ordered Ge0.2Si0.8C (space group I-4) was studied in PBEsol, where its average volume per atom equals 10.6 Å^3/atom.
Within r2SCAN, Nb3W2Al (space group P4/mmm) is found to have an average volume per atom of 16.8 Å^3/atom.
Within PBEsol, PbAl2Si2O8 (space group P-3) is found to have an average volume per atom of 13.8 Å^3/atom.
TiLi (space group P4/nmm) was studied in PET-MAD-S 1.6 (machine-learned potential), where its average volume per atom equals 18.6 Å^3/atom.
Within PET-OMat-S (machine-learned potential), MnCo4Pd (space group P2/m) is found to have an average volume per atom of 12.3 Å^3/atom.
ZrFe5 (space group F-43m) (under 5 GPa pressure) was studied in PBEsol, where its average volume per atom equals 12.3 Å^3/atom.
Within PBEsol, Ge2N2O (space group Cmc21) is found to have an average volume per atom of 13.9 Å^3/atom. Experiment gives it a volume of 13.68 Å³/atom (diffraction).
In2AlAs2Sb (space group Cm) was studied in r2SCAN+D3(BJ), where its average volume per atom equals 28.1 Å^3/atom.
Within PBEsol, AgCuAl4 (space group R-3m) is found to have an average volume per atom of 17.0 Å^3/atom.
KCdP (space group P4/nmm) was studied in TM, where its average volume per atom equals 24.9 Å^3/atom.
Ta2WZn (space group P4/mmm) was studied in r2SCAN, where its average volume per atom equals 16.4 Å^3/atom.
Within HSE06, VRuCu2 (space group P4/mmm) is found to have an average volume per atom of 12.4 Å^3/atom.
KAuSe2 (space group P4/mbm) ((100) plane strained biaxially by -1%) was studied in HISS, where its average volume per atom equals 27.9 Å^3/atom. When unstrained KAuSe2 (P4/mbm) is measured, the volume is 27.16 Å³/atom (diffraction).
NiCuSb2 (space group P-3m1) ((11-20) plane strained biaxially by +2%) was studied in CHGNet 0.3.0 (machine-learned potential), where its average volume per atom equals 18.7 Å^3/atom. Measurements on unstrained NiCuSb2 (P-3m1) find a volume of 18.26 Å³/atom (diffraction).
C6N4 (space group P21/c) (at 2 GPa) was studied in r2SCAN+D3(BJ), where its average volume per atom equals 13.3 Å^3/atom.
Within WC, tetragonal AGS (+0.75% [001] uniaxial strain) is found to have an average volume per atom of 21.3 Å^3/atom. Experimentally, unstrained AgGaS2 (I-42d) has a volume of 21.30 Å³/atom (diffraction).
Within HSE06, strontium thioaluminate (space group I422) ((110) plane strained biaxially by -0.8%) is found to have an average volume per atom of 23.4 Å^3/atom.
Within rVV10, WTiMo2Te8 (space group Pmm2) (at 0.5 GPa) is found to have an average volume per atom of 26.5 Å^3/atom.
Within PBEsol+D3(BJ)-ATM, vacancy-ordered double perovskite cesium hafnium bromide is found to have an average volume per atom of 32.2 Å^3/atom.
Within N12, Y3GaO6 (space group Cmc2_1) is found to have an average volume per atom of 12.9 Å^3/atom.
TaAu (space group Cmcm) was studied in r2SCAN, where its average volume per atom equals 17.4 Å^3/atom.
TaNi2 (space group Fd-3m) was studied in r2SCAN, where its average volume per atom equals 12.6 Å^3/atom. In experiments on TaNi2 (I4/mmm), the volume is 13.11 Å³/atom (diffraction).
TaNiPtZn (space group F222) was studied in HSEsol, where its average volume per atom equals 14.0 Å^3/atom.
Within r2SCAN, CdZr3N (space group Pmmm) is found to have an average volume per atom of 18.7 Å^3/atom.